Q: What does DFT-PBEsol give for Zr₂PbBaO₆ (space group Pmm2) (remark: doubtful)?
A: The directional harmonic mean hole mass ⟨1/mh*⟩⁻¹ is 1.694 m₀.

Task: estimate the DFT-PBEsol result for Li (space group Im-3m).
Answer: bulk modulus 14 GPa
In experiments on Li (Im-3m), the bulk modulus is 11.6 GPa (experimental value quoted from Kittel's table).

Q: What does DFT-PBEsol give for ZnCd₃S₂Se₂ (space group R3m) (+1.5% (112̄0) biaxial strain)?
A: The calculated Eg^dir is 0.386 eV.

Q: What does DFT (LDA) give for InBN₂ (space group I4̄2d) (remark: doubtful)?
A: The directional harmonic mean hole mass ⟨1/mh*⟩⁻¹ is 0.863 m₀.

Q: What does DFT-PBE give for ZrPbO₃ (space group Amm2) (-1% [010] uniaxial strain)?
A: The directional harmonic mean hole mass ⟨1/mh*⟩⁻¹ is 0.629 m₀, the ΔE vs. the undeformed cell is 0.862 meV/atom and the σ (uniaxial, tension positive) is -1.715 GPa.

Task: estimate the DFT-PBEsol result for BeMgO₂ (space group P3m1) (+1% [11̄00] uniaxial strain).
Answer: lattice parameter along the a axis 3.026 angstrom, c-axis lattice parameter 4.808 angstrom, volumetric mass density 2.867 g/cm3, average nearest-neighbor distance ⟨dNN⟩ 1.716 angstrom, minimum distance from Be to its nearest neighbors 1.588 angstrom and maximum distance from Be to its first-shell neighbors 1.588 angstrom

Task: estimate the PBE+D3(BJ) result for Se (space group C2/m).
Answer: mean carrier speed at the Fermi energy 5.766 10⁵ m/s and relative energy vs. the P3121 polymorph 98.99 meV/atom

Task: estimate the PET-OMAD-S+D3(BJ) (machine-learned potential) result for GaB₅N₃Sb₃ (space group C2) (pressurized to 6 GPa).
Answer: volume per atom 15 Å³ per atom

Q: What does DFT-PBE give for TaNbN2 (space group P-6m2)?
A: The electronic DOS in a window of about ±0.4 eV centered on the Fermi energy is 0.092 states/eV per atom and the relative energy E_rel (reference: Imm2 ordering) is -0.428 meV/atom.

Q: What does DFT-PBEsol give for Co₅NbTa₂Ti₂ (space group P4/mmm) (-3% (110) biaxial strain) (remark: doubtful)?
A: The ΔE vs. the undeformed cell is 16.77 meV/atom.

Q: What does PBE+rVV10L give for TaN (space group P6₃/mmc) (remark: doubtful)?
A: The mean carrier speed at the Fermi energy is 4.128 10⁵ m/s.

Task: estimate the PET-OMat-S (machine-learned potential) result for Pr₃BePTe₄ (space group P4̄3m).
Answer: formation enthalpy -0.9 eV/atom

Task: estimate the PET-MAD-S 1.6 (machine-learned potential) result for In₄Cu (space group C2/m) (remark: doubtful: it relaxed to a cell whose proportions differ from the given one's by over 8%).
Answer: formation enthalpy 0.1 eV/atom

Task: estimate the DFT (LDA) result for Al₃GaZn₂O₈ (space group Cm) (under uniaxial strain of +3% in the [010] direction, other dimensions fixed) (remark: doubtful).
Answer: directional harmonic mean hole mass ⟨1/mh*⟩⁻¹ 1.442 m₀

Q: What does DFT (LDA) give for Mn₂CaP₂ (space group P3̄m1) (without spin polarization)?
A: The electronic DOS in a window of about ±0.4 eV centered on the Fermi energy is 1.127 states/eV per atom.

Task: estimate the SevenNet-l3i5 (machine-learned potential) result for Mo₅Ta (space group P2/m) (-1.5% [010] uniaxial strain).
Answer: ΔE vs. the undeformed cell 1.645 meV/atom and σ (uniaxial, tension positive) -2.147 GPa

Task: estimate the PW91 result for a two-dimensional crystal of AlCuI₄.
Answer: E_vac − E_CBM 4.3 eV

Q: What does Stillinger-Weber (force field) give for ZnCd₄Te₅ (space group Cm) ((001) plane strained biaxially by -1.5%, remaining dimensions unchanged)?
A: The ΔE vs. the undeformed cell is 4.833 meV/atom and the ⟨σ∥⟩ (tension positive) is -1.618 GPa.

Q: What does DFT-PBE give for In₂PAs (space group Pm)?
A: The volume per atom is 28 Å³ per atom.

Task: estimate the PET-MAD-S 1.6 (machine-learned potential) result for alpha-GaN (-2% (0001) biaxial strain).
Answer: volume per atom 11 Å³ per atom
Experimentally, unstrained GaN (P63mc) has a volume of 11.52 Å³/atom (diffraction).

Task: estimate the EAM (force field) result for TaW3 (space group P2/m).
Answer: lowest zone-center optical phonon frequency (negative if imaginary) 105.4 cm-1

Q: What does DFT-PBE give for ZnSiSe3 (space group R3c) (on the lattice of ZnSiS3)?
A: The calculated E_gap is 0.2 eV.

Task: estimate the PET-OMAD-S (machine-learned potential) result for AlGa₅N₆ (space group R3).
Answer: volume per atom 11 Å³ per atom

Task: estimate the SCAN result for Nb₂MoCN₂ (space group P3m1).
Answer: calculated E_gap 0.0 eV

Q: What does DFT-PBEsol give for Nb₄BCP₂ (space group P3̄m1)?
A: The formation enthalpy is -0.9 eV/atom.

Task: estimate the DFT-PBE result for Ta2Nb5C7 (space group C2/m).
Answer: formation enthalpy -0.6 eV/atom

Task: estimate the revPBE result for Al₂LiNaO₄ (space group C2/m) (remark: doubtful: it includes the strain energy of another functional's geometry).
Answer: formation enthalpy -2.4 eV/atom

Q: What does GFN1-xTB (tight binding) give for In₄PAs₃ (space group P3m1)?
A: The shear modulus (VRH average) is 15.48 GPa, the E_Hill is 42.54 GPa, the single-crystal elastic constant C11 is 76.92 GPa, the single-crystal elastic constant C12 is 49.18 GPa, the single-crystal elastic constant C13 is 38.98 GPa and the single-crystal elastic constant C33 is 100.8 GPa.

Task: estimate the DFT-PBEsol result for TaRuCa₂O₆ (space group P4/mmm) (pressurized to 12 GPa).
Answer: lattice parameter along the a axis 3.873 angstrom, c-axis lattice parameter 7.712 angstrom, volumetric mass density 6.576 g/cm3, average nearest-neighbor distance ⟨dNN⟩ 2.050 angstrom and ⟨d⟩ from the Ru site to its 6 NNs 1.938 angstrom

Q: What does DFT-PBEsol give for Co (space group Fm-3m)?
A: The volume per atom is 10 Å³ per atom.
As measured, it has a volume of 11.13 Å³/atom (291 K, diffraction).

Task: estimate the DFT-PBE result for willemite-II Si3N4 (space group I-43d) (-3% biaxial strain in the (111) plane).
Answer: volume per atom 9 Å³ per atom
As measured, unstrained Si3N4 (P63/m) has a volume of 10.39 Å³/atom (200 K, diffraction).

Q: What does DFT-PBE give for In₂ZnGeO₆ (space group P6̄m2) (remark: without LO-TO splitting)?
A: The ω_max(Γ) is 708 cm-1.